The (010) surface of Hf2ZrCN2 [Imm2] (9.1 Å film) was studied in SevenNet-0 (machine-learned potential), where its surface energy equals 1.31 J/m^2. The (110) surface of chalcopyrite ZnSnP2 [I-42d] (8.0 Å film) was studied in rev-vdW-DF2, where its VBM depth below vacuum equals 5.31 eV. In experiments on ZnSnP2 (I-42d), the ionisation energy is 5.2 eV. Within MACE-MPA-0 (machine-learned potential), a neutral O monovacancy (next to 1 Al) in ScBi2AlO6 [#146] (30-atom cell, from the pure elements) is found to have an energy of formation of 4.55 eV. Within PBEsol, neutral H at an interstitial site in wurtzite AlN (36-atom cell) is found to have a total spin magnetic moment of the cell of 1 Bohr magnetons and a largest single-site spin moment (m_max) of 0.264 Bohr magnetons. Within MACE-MPA-0 (machine-learned potential), a neutral Bi monovacancy in NaBiSSe [#160] (28-atom cell, from the pure elements) is found to have an energy of formation of 2.97 eV. Within PBEsol, the (110) surface plane of Heusler ZrCo2Sn (8.8 Å film) is found to have a magnetic moment per atom of 0.20 μB/atom. Within PBEsol, In2Al2As3Sb [#6] is found to have a theoretical E_gap of 0.00 eV. Within PBE, the (110) surface plane of TiSiGe [#22] (6.4 Å film) is found to have a surface energy of 1.51 J/m^2. Within r2SCAN, B3As2Sb [P3m1] is found to have a lattice constant a of 3.502 Å and a lattice constant c of 8.586 Å. Within PBE, the (11-20) surface of PdNi [R-3m] (8.1 Å film) is found to have a theoretical E_gap of 0.00 eV. Within PBEsol, a neutral La monovacancy in La3AgGeS7 [#173] (24-atom cell) (remark: doubtful: the moment doesn't fit the electron count, so bands are partly filled on this k-mesh) is found to have a total spin magnetic moment of the cell of 0.531 Bohr magnetons and a largest single-site spin moment (m_max) of 0.081 Bohr magnetons. The (110) surface plane of rock-salt BaS (6.8 Å film) was studied in PBE, where its surface energy equals 0.72 J/m^2. Within PBEsol, a neutral Zn monovacancy (site 3 of 5) in CdZn5Se5Te [#8] (36-atom cell, from the pure elements) is found to have an energy of formation of 2.97 eV. Within PBE, a neutral C monovacancy in SrC2-I (24-atom cell) is found to have an average nearest-neighbor outward relaxation at the defect site of -0.333 Å and a max. displacement of host atoms of 0.333 Å. Within LDA, a (11-20) film of AlBN2 (about 7 Å thick ({110} on the underlying cubic axes), with As for the outermost Al) is found to have a VBM depth below vacuum of 5.66 eV. Within PBEsol, the (100) surface plane of rutile WO2 [#136] (5.0 Å film) is found to have an electronic density of states near the Fermi level (within about 0.2 eV) of 0.518 states/eV per atom. The (110) surface of Ti2CoAl3 [P4mm] (6.1 Å film) was studied in MACE-MPA-0 (machine-learned potential), where its surface energy equals 1.53 J/m^2. Within PBE, HfNbCrN3 [#156] is found to have a lattice constant a of 3.168 Å and a lattice constant c of 7.323 Å. Within vdW-DF-cx, Pd [Fm-3m] (remark: doubtful) is found to have an electronic density of states near the Fermi level (within about 0.4 eV) of 1.651 states/eV per atom. The (001) surface of rock-salt YN [Fm-3m] (4.9 Å film) was studied in PBEsol, where its electron affinity equals 2.44 eV. The (010) surface plane of ZrWSi [#46] (9.4 Å film) was studied in PBEsol, where its surface energy equals 2.92 J/m^2. A Zn substitutional on Al (site 4 of 5) in LiCuAl10O16 [#10] (1 in 10) was studied in r2SCAN, where its substitutional energy equals 2.98 eV. A B substitutional on C (site 1 of 2) in Si5C2Ge2Sn [#160] (16.7% B) was studied in r2SCAN, where its lattice constant a equals 3.621 Å, its lattice constant c equals 46.45 Å, its doped-site bond distance d_avg, averaged over the 4 nearest neighbours equals 2.149 Å and its change in average atomic volume equals 0.298 %. A N substitutional on O (next to 1 Mg and 3 Zn) in MgZnO2 [#156] (2.78% N) was studied in r2SCAN, where its total spin magnetic moment of the cell equals 1 Bohr magnetons and its largest single-site spin moment (m_max) equals 0.558 Bohr magnetons. Within PBEsol, a Pb substitutional on Sn (site 2 of 3) in SnSiC2 [#156] (1 in 9) is found to have a theoretical maximum gap around the Fermi energy of 1.077 eV and a theoretical E_gap (HOMO-LUMO) of 1.077 eV. A sheet of ZrSn2Se3S3 was studied in rSCAN (remark: doubtful), where its electron affinity equals 5.74 eV. orthorhombic YNiO3 perovskite was studied in PBE, where its theoretical E_gap equals 0.00 eV. A neutral Ti-on-Ni antisite in Ti2MoNi [Fm-3m] (32-atom cell, from the pure elements) was studied in LDA (remark: doubtful: it includes the strain energy of another functional's geometry), where its energy of formation equals 1.05 eV. Within SevenNet-0 (machine-learned potential), ZrCu2Cd [#225] is found to have an enthalpy of formation of -0.13 eV/atom. A Tl substitutional on Cd (next to 4 Se) in CdZnSSe [#8] (under +1.5% of biaxial strain in the (11-20) plane (on the ordered crystal's own axes), 12.5% Tl) was studied in LDA (remark: doubtful), where its total spin magnetic moment of the cell equals 0.476 Bohr magnetons and its largest single-site spin moment (m_max) equals 0.088 Bohr magnetons. A neutral Al antisite on the Rh site in Rh3Al [#194] (24-atom cell, Rh-rich) was studied in PET-OMat-S (machine-learned potential), where its energy of formation equals 0.43 eV. CaPbTi2O6 [Pmm2] was studied in PBEsol, where its lattice constant a equals 3.764 Å, its unit-cell parameter b equals 7.598 Å, its theoretical density equals 5.807 g/cm3, its mean nearest-neighbour distance equals 1.965 Å and its mean separation ⟨d⟩ between titanium and its 5 closest neighbors equals 1.909 Å.